compound; symmetry; case; functional; remark; result; observed
tetragonal BaO2; I4/mmm; -0.75% uniaxial strain along [110]; r2SCAN+D4; -; "strain energy per atom 0.541 meV atom⁻¹; uniaxial stress (tension positive) -1.103 GPa"; -
1T-PdSe₂; P-3m1; -; HSE12s; doubtful; average Fermi velocity 5.036 10⁵ m/s; -
trigonal AlAgSe₂; P3m1; uniaxial [1-100] strain of +1.5%, laterally clamped; DFT (PBEsol); -; calculated direct gap E_g,dir 0.981 eV; unstrained AlAgSe2 (chalcopyrite, I-42d): band gap 2.55 eV
orthorhombic Al₂MoTi; Imm2; -; vdW-DF-cx; doubtful: it includes the strain energy of another functional's geometry; enthalpy of formation -0.26 eV/atom; -
trigonal SiP; P-3m1; under biaxial strain of +2% in the (0001) plane; rev-vdW-DF2; -; average volume per atom 20.7 Å³/atom; unstrained SiP (Cmc21): volume 20.64 Å³/atom (293 K, diffraction)
In2Al2SbAs3; P-4m2; -1.5% uniaxial strain along [001]; r2SCAN+SOC; -; "strain energy per atom 1.075 meV atom⁻¹; uniaxial stress (tension positive) -0.833 GPa"; -
Ti5MoCo4; P4/mmm; +1.5% biaxial strain in the (110) plane, other dimensions held; rMS-RPBEl; -; calculated band gap 0.00 eV; -
cubic GaLaF₆; Fm-3m; -; HSE06 hybrid DFT; -; "a 8.448 angstrom; mass density 3.554 g/cm^3; average nearest-neighbor distance 1.952 angstrom"; -